La2AgRbTe4 [Cmcm], temperature: 300 / Boltzmann equation in PET-MAD, on a structure that the potential relaxed and DFT didn't / proportion of lattice thermal conductivity due to interband phonon tunnelling at 300 K (Boltzmann transport, machine-learned interatomic potential) 16 % / Γ_4ph/Γ_total of heat-carrying modes (300 K, BTE, ML potential) 19 % / Λ_50 at 300 K (phonon BTE, MLIP) 10.6 nm
Ag2CaSr2O5 [Immm] / r²SCAN+rVV10, from the optical spectrum / free-carrier plasma energy 2.97 eV
Hf2ON2 [Immm] / r2SCAN / high-frequency dielectric constant ε_∞ 6.39 / lowest zone-center optical phonon frequency 108 cm^-1 / highest Γ-point phonon frequency including LO–TO splitting 748 cm^-1 / mean polar phonon frequency 117 cm^-1
ZnRb2Te4 [Cmcm] / r²SCAN+rVV10 / net magnetization 0.0 Bohr magnetons per atom
Lu3As2Te [P63/mmc] / r2SCAN / 300 K resistivity of 8-nm-wide square nanowires calculated with the r²SCAN functional 30.4 μΩ-cm
Fe4MnSc [F-43m] / r2SCAN / calculated energy band gap 0.0 eV
Ga2MgS4 [P-3m1] / r²SCAN+rVV10 / net magnetization 0.0 Bohr magnetons per atom
C15 Pt2La / r²SCAN+rVV10 / volume per atom 20 Å^3/atom [experimental value: volume = 19.63 Å³/atom (diffraction)]